Simulation summary

- In2PN (P-4m2): MACE-MPA-0 (machine-learned potential) ΔHf 0.0 eV atom⁻¹
- rutile tin(IV) oxide, +3% equibiaxial strain in (001): PBE (remark: without LO-TO splitting) highest phonon wavenumber at q = 0 (without LO–TO splitting) 663 cm^-1 [expt.: unstrained SnO2 (rutile, P42/mnm): highest zone-centre phonon 776 cm⁻¹ (single crystal, B2g, Raman)]
- InGa3O6 (Cm): CHGNet 0.3.0 (machine-learned potential) volume per atom 12 Å^3/atom
- CsYO2 (P6_3/mmc), under 6 GPa pressure: PBEsol length of lattice vector a 3.441 Å, unit-cell parameter c 13.16 Å, D_calc 6.248 g cm⁻³, mean NN distance 2.444 Å, shortest Cs–X distance (X in the first shell) 2.947 Å, longest center-to-vertex distance in the Cs coordination polyhedron 2.947 Å
- α-Si3N4 (P31c), -0.5% biaxial strain in the (0001) plane: PBE energy relative to the unstrained structure 0.804 meV/atom, average in-plane stress (σxx + σyy)/2 (tensile > 0) -2.337 GPa
- BiSb3S6, 2D sheet, under an in-plane biaxial strain of +0.8%: PW91 ionisation energy 5.8 eV
- Cu2InGaO4 (P-3m1): r2SCAN volume per atom 12 Å^3/atom
- tetrataenite (NiFe): PBE volume per atom 11 Å^3/atom [expt.: volume 11.49 Å³/atom (diffraction)]
- Sc2V2GeSi (P4mm): PET-OMat-S (machine-learned potential) volume per atom 17 Å^3/atom
- SnSi3 (P3m1), same cell size and shape as GeSi3: PBEsol electronic density of states near the Fermi level (within about 0.2 eV) 0.128 states/eV per atom
- Al2Au (I4/mcm), +2.25% equibiaxial strain in (110): EAM (force field) energy relative to the unstrained structure 2.579 meV/atom, average in-plane stress (σxx + σyy)/2 (tensile > 0) 1.031 GPa
- HfZr2SnO8 (P-4m2): LAK calculated E_gap 3.3 eV
- Pt5AgCu3Al3 (P2/m): MACE-MPA-0 (machine-learned potential) volume per atom 14 Å^3/atom
- TiSnSe4, sheet, -1.5% biaxial strain in its plane: PBEsol electronic density of states near the Fermi level (within about 0.2 eV) 0.199 states/eV per atom, energy relative to the unstrained structure 4.549 meV/atom, average in-plane stress (tensile positive) -1.246 N/m
- TiSi2O6 (C2): PBEsol (remark: doubtful) me* 5.67 m0
- TiSiO4 (F-43m): rigid-ion Morse (force field) bulk modulus B 109 GPa
- fluorite-type SrCl2 (Fm-3m): PW91 VRH Poisson's ratio 0.330, speed of sound (longitudinal, polycrystalline) 4.271 km/s, aggregate shear-wave velocity VS 2.150 km/s, ΘD (elastic) 233.3 K [expt.: Poisson's ratio 0.327 (fluorite, 298 K, Hill average of single-crystal constants, Brillouin scattering elastic constants), longitudinal speed of sound 4.152 km/s (fluorite, single crystal, 300 K, isotropic Hill average from single-crystal elastic constants, ultrasonic pulse), transverse speed of sound 2.116 km/s (fluorite), Debye temperature 235.7 K (fluorite, single crystal, 300 K, from elastic constants, isotropic Hill average from single-crystal elastic constants, ultrasonic pulse)]
- LaVO3 (Pm-3m), at 2 GPa: PBEsol electronic density of states near the Fermi level (within about 0.2 eV) 0.518 states/eV per atom, spin polarization ratio near the Fermi energy 5.23 %, highest spin moment of any atom 0.108 Bohr magnetons [expt.: LaVO3 (distorted perovskite) at ambient pressure: ordered moment 1.3 μB (for V, 4.2 K, neutron diffraction)]
- HfMoS4 (Cm): PBE+D3(BJ) volume per atom 19 Å^3/atom
- Ti3NbCo12 (Cmmm): PBEsol volume per atom 11 Å^3/atom
- K3GaTe3 (P2_1/c): r2SCAN calculated E_gap 1.9 eV
- LuNi2Si2 (I4/mmm): optB88-vdW lowest zone-center optical phonon frequency (negative if imaginary) 68.65 cm^-1
- wurtzite GaP (P63mc), +1% uniaxial strain along [1-100]: TASK orientationally averaged effective hole mass (harmonic average) 0.330 m0 [expt.: unstrained GaP (zincblende, F-43m): hole mass 0.5 m_e (300 K)]
- MgZnCl4 (C2/m), +1.6% equibiaxial strain in (100): PBE+D3(BJ) longest center-to-vertex distance in the Cl coordination polyhedron 2.520 Å, (100) out-of-plane strain -1.048 %